First-principles data

Formula; Symmetry; Case; experimental value; Theory; Remark; Result
beta-iron monoboride; -; biaxially strained by +2% in the (001) plane, cell otherwise fixed; -; DFT-PBE; -; "mean NN distance 1.978 Å; d_min(B–first shell) 1.812 Å; d_max from B to its first coordination shell 1.812 Å"
monoclinic CrTiCN; Cm, monoclinic; -; -; DFT-PBEsol; -; "density of states N(E) averaged over approximately EF ± 0.4 eV 0.400 states/eV per atom; largest local spin magnetic moment μ_spin 1.719 μB"
tetragonal Ni4AgZn5; P4/mmm, tetragonal; -; -; DFT-r2SCAN; -; mean atomic volume 12.4 Å^3/atom
W3MoO12; Pmm2; -1.6% biaxial strain in the (001) plane; -; HSE06@PBE; -; calculated VBM–CBM gap 1.98 eV
hcp yttrium; -; -; density = 4.472 g/cm³ (hcp, 298 K), a = 3.67 Å (hcp, 99.5% pure); DFT-PBE; -; "density ρ 4.509 g/cm3; mean NN distance 3.533 Å; lattice parameter along the a axis 3.652 Å; lattice parameter c 5.669 Å; mean bond length between the Y site and its 12 nearest neighbours 3.593 Å"
cubic vanadium mononitride; Fm-3m, cubic; -; volume = 8.79 Å³/atom (diffraction); DFT-PBEsol; -; mean atomic volume 8.4 Å^3/atom
tetragonal Hg3S2Te; I4/mmm, tetragonal; -; -; DFT (LDA); -; bulk elastic modulus 77 GPa
RuNi2Cu; R3m; on the lattice of CoNi2Cu; -; DFT-PBEsol; -; "mean NN distance 2.422 Å; mean bond length between the Ru site and its 12 nearest neighbours 2.496 Å"
monoclinic HfSnTe2Se2; C2, monoclinic; uniaxial strain ε = +1.5% along [100]; -; DFT-r2SCAN; -; average electron effective mass 0.54 m0
MgZn3O4; P3m1; +2.4% biaxial strain in the (0001) plane; -; DFT-r2SCAN; -; average electron effective mass 0.24 m0
cubic zirconium oxide; -; 4 GPa; -; PET-OMAD-S (machine-learned potential); -; frequency of the lowest Γ-point optical mode (negative values denote imaginary frequencies) 258.1 cm^-1
NaCl-type lithium hydride; -; -2% (001) biaxial strain; -; DFT-PBE; -; calculated minimum vertical band gap 2.845 eV
rhombohedral MgZnSe2; R3m, rhombohedral; -; -; DFT-PBE; -; frequency of the lowest Γ-point optical mode (negative values denote imaginary frequencies) 51.90 cm^-1
MnS2; Pnnm; +1.5% uniaxial strain along [100]; -; DFT-PBE; doubtful; density of states N(E) averaged over approximately EF ± 0.2 eV 0.231 states/eV per atom
K2SnO2; Immm; -; -; AM05; -; frequency of the lowest Γ-point optical mode (negative values denote imaginary frequencies) -292.4 cm^-1
rhombohedral Cd2Zn3S4Se; R3m, rhombohedral; 1.5 GPa; -; DFT-PBEsol; -; mean atomic volume 21.6 Å^3/atom
monoclinic SrNi4As6; C2/c, monoclinic; -; -; DFT-PBE; -; heat of formation -0.38 eV atom⁻¹
cubic CsRb3H4; Pm-3m, cubic; uniaxial strain ε = +1.5% along [110]; -; DFT-PBE; -; "E_strained − E_unstrained 0.110 meV/atom; applied uniaxial stress (σ > 0 for tension) 0.275 GPa"
monoclinic WPtS2Se2; C2/m, monoclinic; -; -; r²SCAN+rVV10; doubtful: it includes the strain energy of another functional's geometry; heat of formation -0.32 eV atom⁻¹
monoclinic Sn2ZnS2Se; Cm, monoclinic; -; -; DFT (LDA); -; mean atomic volume 22.6 Å^3/atom
orthorhombic Ag3Cu3SnSb; Pmm2, orthorhombic; -; -; DFT-PBE; doubtful: it includes the strain energy of another functional's geometry; heat of formation 0.13 eV atom⁻¹
CuPt-ordered In2PAs; R3m, rhombohedral; +1.5% (10-10) biaxial strain; -; PET-OMAD-S (machine-learned potential); -; "E_strained − E_unstrained 3.940 meV/atom; mean in-plane stress σ∥ (positive = tensile) 1.564 GPa"
zinc(II) sulfide; -; 2D slab; -; DFT-PBEsol; -; VBM depth below vacuum 6.05 eV
corundum-type chromic oxide; -; +1% (10-10) biaxial strain; -; DFT-r2SCAN; -; net magnetization 0.00 Bohr magnetons per atom
Ag3Cu2NiSn2; Amm2; -2.25% biaxial strain in the (010) plane; -; DFT-PBEsol; -; "lattice parameter along the a axis 4.347 Å; lattice parameter b 5.845 Å; lattice parameter c 9.874 Å; density ρ 9.885 g/cm3; mean NN distance 2.681 Å; d_min(Cu–first shell) 2.628 Å"
orthorhombic yttrium orthoniobate; Cmmm, orthorhombic; -; -; DFT-r2SCAN; doubtful: it includes the strain energy of another functional's geometry; heat of formation -3.24 eV atom⁻¹
monoclinic copper(I) chromite; C2/m, monoclinic; -; CuCrO2 (delafossite 3R, R-3m): formation enthalpy = -670.8 kJ/mol (powder, 298 K, third-law analysis of literature emf data with measured heat capacity); DFT-PBE; -; heat of formation -1.45 eV atom⁻¹
rhombohedral AuMnC2O6; R-3, rhombohedral; 20 GPa; -; DFT-r2SCAN; -; "density of states N(E) averaged over approximately EF ± 0.2 eV 0.280 states/eV per atom; spin polarisation near the Fermi level 99.69 %; largest local spin magnetic moment μ_spin 3.587 μB"
Si11C; Cm; +1.5% shear strain between [010] and [001]; -; GFN1-xTB (tight binding); -; "density of states N(E) averaged over approximately EF ± 0.4 eV 0.111 states/eV per atom; E_strained − E_unstrained 0.170 meV/atom; shearing stress 0.253 GPa"
rock-salt rubidium chloride; -; 3 GPa; RbCl (Fm-3m) at ambient pressure: volume = 35.60 Å³/atom (diffraction); DFT-PBE; -; mean atomic volume 32.7 Å^3/atom
tetragonal Eu2SeTe; P4/mmm, tetragonal; -; -; DFT-PBEsol; -; net magnetization 3.48 Bohr magnetons per atom
monoclinic Ga4S3Te3; C2/m, monoclinic; 3 GPa; -; r²SCAN+D3(BJ); -; mean atomic volume 22.0 Å^3/atom